Simulation summary

Compound; Symmetry; Case; Method; Remark; IP [eV]; experimental value
ordered Ga₀.₅Al₀.₅As₀.₅P₀.₅ (010); Cm, no. 8; 17.7 Å film; GGA-PBEsol; -; 5.3; -
Al₃P₂As (112̄0); P3m1, no. 156; 7.8 Å film; HSE06@PBE; -; 6.1; -
GaAl₂As₂P (010); Cm, no. 8; 6.0 Å film; HSE06@PBE; -; 5.8; -
ilmenite NiTiO3; R-3; (0001) surface, 18.4 Å film; GGA-PBE; -; 6.9; -
rutile SnO₂ (100); P4₂/mnm, no. 136; 9.5 Å film; DFT-LDA; -; 8.4; SnO2 (rutile, P42/mnm): ionisation energy = 8.5 eV
ZnGeBr₆; R3, no. 146; freestanding sheet, 1 layer; PBEsol+D3; -; 6.8; -
ordered Mg₀.₆Zn₀.₄O (001); Immm, no. 71; 22.7 Å film; GGA-PBE; -; 5.7; -
Mg2SnSiN4; I-4; (100) surface, 11.8 Å film; GGA-PBEsol; -; 5.3; -
rutile HfO2; P42/mnm; (001) surface, 4.8 Å film; HSE06@PBE; -; 6.0; -
NaBiS2; R-3m; (11-20) surface, 8.1 Å film; HSE; -; 5.3; -
BiSbSe₂Te; -; freestanding sheet; PBE+D3; -; 5.6; -
WSSe; -; freestanding sheet; GGA-PBEsol; doubtful; 5.8; -
ordered In₀.₂₅Ga₀.₂₅Al₀.₅N (100); I4̄, no. 82; 6.8 Å film; PBE0@PBE; -; 6.0; -
3R-WS₂; R3m, no. 160; freestanding sheet, 2 layers; DFT-LDA; doubtful; 5.4; WS2 (R3m): ionisation energy = 5.74 eV (film, 1 layer)
Ga3AlAs2Sb2; P3m1; (11-20) surface, 8.4 Å film; PBE+D3; -; 4.9; -
2H-SiC (101̄0); -; 13.4 Å film, hydrogen-capped; RPBE; -; 4.9; -
cubic Na₃SbS₄ (001); -; 14.2 Å film; r²SCAN; -; 6.5; -
cubic K₂PtBr₆ (111); -; 18.3 Å film; r2SCAN+rVV10; -; 6.6; -
ordered In₀.₂Ga₀.₈P₀.₂Sb₀.₈ (010); Cm, no. 8; 8.6 Å film; GGA-PBEsol; -; 4.7; -
B₂NP (112̄0); R3m, no. 160; 7.2 Å film; GGA-PBE; -; 5.0; -
ordered Ge₀.₅Si₀.₅O₂ (100); P2₁, no. 4; 4.3 Å film; r²SCAN; -; 8.7; -
Mg₃Se₂S (010); Cmc2₁, no. 36; 10.8 Å film; HSE06@PBE; -; 6.9; -
Na₃LiAgCl₃Br₂ (100); Imm2, no. 44; 7.9 Å film; HSE; -; 6.5; -
Mg₂ZnO₃ (112̄0); P3̄m1, no. 164; 9.0 Å film; GGA-PBEsol; -; 4.8; -
orthorhombic GeSe; -; freestanding sheet, 2 layers; rev-vdW-DF2; -; 4.7; GeSe (orthorhombic (GeS-type, Pnma)): ionisation energy = 5.47 eV (photoemission)
B1 CsI (001); -; 15.6 Å film; r2SCAN+D4; -; 5.7; CsI (Pm-3m): ionisation energy = 6.4 eV (photoemission threshold)
cotunnite (PbCl₂); Pnma, no. 62; (100) slab, 7.5 Å film; optB86b-vdW; -; 5.8; -
TiSiO4; P21; (001) surface, 4.8 Å film; GGA-PBEsol; -; 6.3; -
CsNa₂BO₃ (100); Pmmn, no. 59; 5.9 Å film; PBE+D3(BJ); -; 2.7; -
Ti₂AsPCl₂; Pm, no. 6; freestanding sheet, 1 layer; DFT-LDA; doubtful; 5.4; -
CaMoO4; -; (001) film, about 8 Å thick, with S for the outermost O; r²SCAN; -; 6.8; -
AlN (101̄0); -; 21.4 Å film; HSE06@PBE; -; 6.5; AlN (P63mc): ionisation energy = 9.5 eV (air-exposed epitaxial film, unchanged after sputter and anneal, synchrotron ARUPS)